Q: What does r2SCAN meta-GGA give for strontium metaniobate (space group Pbcn) (on the lattice of CaNb2O6) (remark: doubtful)?
A: The harmonic mean of the directional hole effective masses is 2.288 m0.

Task: estimate the HSE06+D3 result for C6H18AlCl3N2 (space group Pnma) (+2% uniaxial strain along [100], other dimensions held) (remark: doubtful).
Answer: harmonic mean of the directional hole effective masses 3.075 m0

Task: estimate the TM result for NbHfS4 (space group C2/m).
Answer: electronic density of states near the Fermi level (within about 0.2 eV) 0.419 states/eV per atom

Task: estimate the r2SCAN+D3(BJ) result for 1T-niobium diselenide (+2.4% uniaxial strain along [1-100]).
Answer: volume 22.1 A^3/atom
When unstrained NbSe2 (P-6m2) is measured, the volume is 22.24 Å³/atom (diffraction).

Task: estimate the rev-vdW-DF2 result for C8H19AlCl2N2 (space group P21) (remark: doubtful).
Answer: harmonic mean of the directional hole effective masses 6.274 m0

Task: estimate the HSE06 hybrid DFT result for Ag4Mg2Ca (space group I4/mmm) (on the lattice of BaMg2Ag4).
Answer: theoretical Eg 0.00 eV

Q: What does r2SCAN meta-GGA give for In3Te2 (space group R-3m) (at 2 GPa)?
A: The volume is 29.4 A^3/atom.

Q: What does r2SCAN meta-GGA give for PdCaCl4 (space group I4/mcm)?
A: The volume is 23.4 A^3/atom.

Q: What does rev-vdW-DF2 give for sulfur dioxide (space group P42/mbc)?
A: The volume is 14.0 A^3/atom.
Experimentally, SO2 (Aea2) has a volume of 18.45 Å³/atom (143 K, diffraction).

Task: estimate the DFT (PBEsol) result for Zn3HgSe4 (space group I-42m) (remark: doubtful).
Answer: static εr 13.7

Task: estimate the MACE-MPA-0 (machine-learned potential) result for Ga4NiCo2Y (space group R-3m) (-1.5% uniaxial strain along [0001]).
Answer: volume 15.1 A^3/atom

Q: What does BEEF-vdW give for Pt2Ta2HfS10 (space group C2/m) (+3% biaxial strain in the (001) plane)?
A: The electronic density of states near the Fermi level (within about 0.4 eV) is 0.330 states/eV per atom.

Task: estimate the DFT (PBEsol) result for Ag2CaSi2 (space group I4/mmm) (+2.4% biaxial strain in the (100) plane).
Answer: volume 19.1 A^3/atom

Q: What does rVV10 give for CH3N3O2S (space group P-1) (at 0.5 GPa) (remark: without LO-TO splitting)?
A: The highest-frequency Γ mode without LO–TO splitting is 3096 cm^-1.

Task: estimate the r2SCAN meta-GGA result for Pb4SbAsBr2 (space group I-4m2) (+3% biaxial strain in the (001) plane).
Answer: volume 34.4 A^3/atom

Q: What does BLYP give for HgCu5 (space group P-62m)?
A: The lowest q = 0 optical phonon frequency ν_opt (minus sign if imaginary) is 92.31 cm^-1.

Task: estimate the HSE06 hybrid DFT result for CdZn4S2Se3 (space group Imm2) (-3% biaxial strain in the (100) plane).
Answer: distance from Se to its farthest first-shell neighbor 2.597 Å and (100) out-of-plane strain 2.558 %

Q: What does revM11 give for AlGa3Se3S (space group P3m1)?
A: The theoretical direct band gap is 6.573 eV.

Q: What does PET-OMat-S (machine-learned potential) give for CuNi2Rh4Co (space group P4mm)?
A: The E_f is 0.07 eV/atom.

Q: What does r2SCAN+SOC give for Ta2W2Co (space group I4/mmm) (remark: not the ground state)?
A: The theoretical Eg is 0.00 eV.

Task: estimate the DFT (PBEsol) result for Cu3Fe (space group I4/mmm) (on the lattice of FeIr3).
Answer: speed of sound (longitudinal, polycrystalline) 3.855 km/s, transverse sound velocity vt of the polycrystalline aggregate 2.088 km/s and Debye temperature from elastic constants 292.1 K

Q: What does r2SCAN meta-GGA give for nickel trifluoride (space group Pm-3m)?
A: The elastic tensor component C44 is 34.87 GPa, the Poisson's ratio from the Hill-averaged bulk and shear moduli is 0.281, the speed of sound (longitudinal, polycrystalline) is 7.264 km/s, the transverse sound velocity vt of the polycrystalline aggregate is 4.012 km/s and the Debye temperature from elastic constants is 571.0 K.

Q: What does DSH give for MnH12TeO9 (space group R3) (at 3 GPa)?
A: The largest local spin magnetic moment μ_spin is 4.702 μB.

Task: estimate the PBEsol+DMFT result for CoSrSb (space group P63/mmc).
Answer: theoretical Eg 0.00 eV